Computed values

PBE+U run on Mn3CoP4O16 (Pm, no. 6) finished: unit-cell edge length a = 4.884 angstrom, b-axis length = 6.011 angstrom, lattice parameter c = 9.804 angstrom, lattice angle β of the conventional cell = 90.20 °
GGA-PBE run on Chevrel Mo6LiS8 (remark: doubtful) finished: average DOS within approximately ±0.4 eV of the Fermi level = 0.541 states/eV per atom
GFN1-xTB (tight binding) run on tungsten titanium carbide (WTi3C4) (R-3m, no. 166), +2% biaxial strain in the (0001) plane, other dimensions held finished: energy difference ΔE with respect to the unstrained lattice = 15.11 meV per atom, mean biaxial stress (tension positive) = 11.94 GPa
RPBE run on titanium iridium niobium oxide (TiIr2NbO8) (Cmmm, no. 65) (remark: doubtful: it includes the strain energy of another functional's geometry) finished: E_form = -1.63 eV atom⁻¹
GGA-PBEsol run on scandium niobium oxide (ScNbO4) (P-4m2, no. 115) finished: lowest zone-center optical phonon frequency (negative if imaginary) = -139.7 cm^-1
PBE+U run on cesium rubidium cobalt oxide (Cs2Rb2Co2O5) (C2/c, no. 15) finished: unit-cell edge length a = 7.269 angstrom, b-axis length = 18.14 angstrom, lattice parameter c = 7.495 angstrom, lattice angle β of the conventional cell = 105.4 °
GGA-PBE run on GeSi5 (I-4m2, no. 119), -0.75% biaxial strain in the (001) plane finished: energy difference ΔE with respect to the unstrained lattice = 1.212 meV per atom, mean biaxial stress (tension positive) = -1.228 GPa
SevenNet-l3i5 (machine-learned potential) run on wurtzite InP, +1.6% uniaxial strain along [1-100], other dimensions held (remark: without LO-TO splitting) finished: highest phonon wavenumber at q = 0 (without LO–TO splitting) = 326 cm^-1; vs measured: unstrained InP (zinc blende (B3), F-43m): highest zone-centre phonon 306.9 cm⁻¹ (confocal micro-Raman)